First-principles data

We ran MACE-MPA-0 (machine-learned potential) on Co3PtNi8 [No. 12] and found that its lowest optical phonon at the zone centre (negative if imaginary) is 98.02 cm⁻¹.
When ordered Mg0.25Zn0.75O [No. 38] ([100] axis strained uniaxially by +2%) is calculated with PBE0@PBE, the calculated band gap is 3.81 eV. As measured, Mg0.25Zn0.75O (alloy, P63mc) has a band gap of 3.83 eV (film, optical absorption).
When Li2PtC2 [No. 164] ([11-20] axis strained uniaxially by +1%) is calculated with DFT-r2SCAN, the volume is 13.3 Å³ per atom.
We ran SevenNet-0 (machine-learned potential) on Ta2AgCu3 [P3m1] and found that its volume is 15.5 Å³ per atom.
We ran WC on VTaNb2N4 [P3m1] (P3m1 order with 9% unlike pairs) and found that its density of states within about 0.4 eV of the Fermi level is 0.179 states/eV per atom.
When CsCl-type CaHg is calculated with DFT-r2SCAN, the volume is 26.6 Å³ per atom.
We ran rSCAN on LaCoO3 [Imma] (no spin) (remark: doubtful: it includes the strain energy of another functional's geometry) and found that its energy relative to the ferromagnetic start is -139.8 meV per Co atom.
When a 2D slab of carbon (isotropic in-plane strain of -1.2%) is calculated with DFT-PBEsol, the mean distance to the nearest neighbour is 1.404 Å, the height between the outermost atoms is 0.000 Å, the shortest distance from C to its first shell of neighbours is 1.404 Å and the longest distance from C to its first shell of neighbours is 1.404 Å.
When Li4AgInSn2 [No. 166] ([11-20] axis strained uniaxially by -0.75%) is calculated with PET-OMat-S (machine-learned potential), the volume is 18.6 Å³ per atom.
We ran LAK on Ti2NbVSi8 [C222] (remark: doubtful: it includes the strain energy of another functional's geometry) and found that its formation energy is -0.41 eV per atom.
When CsYCrO4 [Pbcm] is calculated with PBE+U, the largest spin moment on one atom is 2.110 μB.
We ran DFT-PBE on WReO6 [No. 123] (P = 2.5 GPa) and found that its volume is 13.7 Å³ per atom.